Experiment gives Zn2Mo3O8 (P63mc) a band gap of 1.55 eV (single crystal, photoelectrochemical photocurrent spectrum). Within GW (G0W0@r²SCAN), Zn2Mo3O8 (P63mc) (start: r²SCAN) is found to have a calculated Eg of 2.93 eV.

Within r²SCAN, SrPa2O6 (Immm, #71) is found to have a shear modulus G of 64 GPa and a Young's modulus E of 173 GPa.

MgZnGaSbN4 (Pc, #7) was studied in r²SCAN+rVV10, where its formation energy per atom equals -0.42 eV/atom.

La3ThV4O12 (Pm, #6) was studied in r²SCAN, where its shear modulus G equals 75 GPa and its Young's modulus E equals 198 GPa.

Within r²SCAN, the (001) surface of YZrNi2 (Amm2) (no spin) is found to have a surface energy of 1.24 J m-2.

The (001) surface plane of Ba3Nb9O14Br (P4mm, #99) was studied in r²SCAN, where its surface energy equals 0.16 J m-2.

CsAlTe2 (C2/m, #12) was studied in r²SCAN+rVV10, where its cell volume per atom equals 39.6 A^3/atom.

SnAs2O7 (C2, #5) was studied in r²SCAN, where its shear modulus G equals 48 GPa and its Young's modulus E equals 123 GPa.

Within HSE06, Ac2FeAlO6 (Fm-3m, #225) is found to have a calculated Eg of 3.59 eV.

Within r²SCAN, full-Heusler Co2VSn is found to have a calculated Eg of 0.00 eV.

Within r²SCAN, the (20-1) surface plane of Sc4SnO (C2/c, #15) is found to have a vacuum work function of 3.81 eV.

As measured, SbBr3 (orthorhombic) has a formation enthalpy of -259.4 kJ/mol (298 K). Within r²SCAN+rVV10, β-SbBr3 is found to have a formation energy per atom of -0.66 eV/atom.

Within r²SCAN+U+rVV10, Cu13O7 (P2/c, #13) is found to have a crystallographic density Dx of 6.19 g/cc, an energy relative to competing phases of 19 meV atom⁻¹ and a total DOS at the Fermi energy of 0.02 per eV per atom.

RaSr2(O2)3 (C2/c, #15) was studied in r²SCAN, where its STH level depth equals 2.61 eV and its EST (hole) equals 1.27 eV.

Li2Cu2SiTe3Se (Pnma, #62) was studied in HSE06 with spin-orbit coupling, where its calculated Eg equals 1.49 eV.

Within r²SCAN+rVV10, Pb3ZrTi2O12 (P2/c, #13) is found to have a calculated Eg of 1.15 eV.